Calculated properties

LaIrPdSb2 (P4/nmm) by PBEsol => electronic DOS in a window of about ±0.2 eV centered on the Fermi energy 0.411 states/eV per atom
Ti2NbSb (Ama2), biaxial ε_∥ = -2.25%, (001) plane by HSE06 => theoretical energy band gap 0.00 eV
beta-tridymite SiO2 (P63/mmc), +1.2% shear strain between [1-100] and [0001] by r2SCAN => strain energy E_s 0.368 meV atom⁻¹, shear stress component 0.591 GPa
TaNbSe (P4mm) by MACE-MPA-0 (machine-learned potential) (remark: doubtful: it includes the strain energy of another functional's geometry) => formation energy -0.48 eV per atom
anorpiment (As2S3) (P-1), at 0.5 GPa by r2SCAN+D3(BJ) => longest As bond length in the first coordination shell 2.280 Å, ΔV/V_0 -2.706 %
C17H15NO4 (P1), biaxial ε_∥ = +2%, (001) plane by r2SCAN+D3(BJ) => average in-plane stress (tensile positive) 0.163 GPa
YFeIrSi2 (I-4m2), biaxial ε_∥ = +2%, (001) plane by r2SCAN => lattice parameter a 4.099 Å, lattice parameter c 9.556 Å, D_calc 8.130 g/cm3, average nearest-neighbor distance 2.508 Å, min. Y–1NN distance 3.148 Å, longest Y bond length in the first coordination shell 3.154 Å
Y2BiC2 (I4/mmm) by revTPSS => electronic DOS in a window of about ±0.2 eV centered on the Fermi energy 0.307 states/eV per atom
KLaIn2Cl6 (R3) by AM05 => formation energy -1.71 eV per atom
Sr3Ta2TiO9 (P-3m1) by r2SCAN => cell volume per atom 12.8 Å^3/atom
HfZr3Mo2Si4 (Amm2), biaxial ε_∥ = +1%, (001) plane by HSE06 => cell volume per atom 17.1 Å^3/atom
BaNiIrSi2 (I-4m2) by PET-OMat-S (machine-learned potential) => bulk modulus 57 GPa
Mg4Ag4Bi3Sb (I4mm) by LDA => electronic DOS in a window of about ±0.4 eV centered on the Fermi energy 0.208 states/eV per atom
CoAgCu2Al6 (P3m1) by r2SCAN+rVV10 => formation energy -0.23 eV per atom
SrCu (Pm-3m) by r2SCAN => cell volume per atom 26.3 Å^3/atom
LiH3N3C3O3Cl (R3m) by LDA => cell volume per atom 10.8 Å^3/atom [measured: volume 11.57 Å³/atom (298 K, diffraction)]
Nb5B6 (Cmmm), biaxial ε_∥ = -1.6%, (100) plane by PET-OMAD-S (machine-learned potential) => strain energy E_s 9.060 meV atom⁻¹, average in-plane stress (tensile positive) -8.943 GPa
Ir2PtNi (Cmcm) by PBEsol => cell volume per atom 13.5 Å^3/atom
IrWO4 (I41md) by PBEsol => formation energy -1.38 eV per atom
Ni8Ga (I4/mmm) by r2SCAN => electronic DOS in a window of about ±0.2 eV centered on the Fermi energy 1.007 states/eV per atom, spin polarisation in the vicinity of the Fermi level -62.78 %, isotropic shear modulus μ (Hill approximation) 94.54 GPa, Young's modulus E in the Hill approximation 246.5 GPa, elastic modulus C11 366.6 GPa, elastic modulus C12 92.14 GPa
Fe7Co2 (P-3m1), biaxially strained by +1.5% in the (0001) plane, cell otherwise fixed by PET-OMat-S (machine-learned potential) => strain energy E_s 6.863 meV atom⁻¹, average in-plane stress (tensile positive) 6.221 GPa
ZrFe5B2 (Immm) by PBEsol => electronic DOS in a window of about ±0.2 eV centered on the Fermi energy 0.677 states/eV per atom, spin polarisation in the vicinity of the Fermi level -25.61 %, largest on-site spin moment 1.854 Bohr magnetons
NaSrSnNbO6 (F-43m) by HSE06 => cell volume per atom 12.8 Å^3/atom
Ba2SO (C2/m), ordered P2/m structure with 25% unlike-atom pairs by LDA (remark: doubtful: it includes the strain energy of another functional's geometry) => E − E(Pnnm ordering) -41.72 meV atom⁻¹
nickel disulphide (P6_3mc) by HSE06+D3(BJ) => theoretical energy band gap 0.00 eV [measured: NiS2 (Pa-3): band gap 0.27 eV]
BaPbAg2Te2F2 (P4mm) by r2SCAN => formation energy -1.65 eV per atom
Hf2TiS4Se2 (Cm) by rev-vdW-DF2 => D_calc 5.809 g/cm3, average nearest-neighbor distance 2.510 Å, lattice parameter a 18.61 Å, b 3.587 Å, lattice parameter c 5.918 Å, lattice parameter β (conventional cell) 90.11 °
Ag3MnF7 (Cm) by r2SCAN => magnetic moment 0.27 Bohr magnetons per atom
SnGe2Si3N8 (Cc) by HSE06 => theoretical energy band gap 4.33 eV
Ca3FeNb2O9 (P-3m1) by r2SCAN => lattice parameter a 5.586 Å, lattice parameter c 6.866 Å, D_calc 4.527 g/cm3, average nearest-neighbor distance 2.114 Å
Ti3Mo5 (Pbam) by EAM (force field) => lowest ω_opt(Γ) (< 0 if imaginary) 56.80 cm-1
NaLiV2Se3S (C2/m), biaxially strained by +3% in the (001) plane, cell otherwise fixed by r2SCAN+D3(BJ) => harmonic mean of the directional hole effective masses 1.246 m_0, strain energy E_s 15.90 meV atom⁻¹, average in-plane stress (tensile positive) 4.672 GPa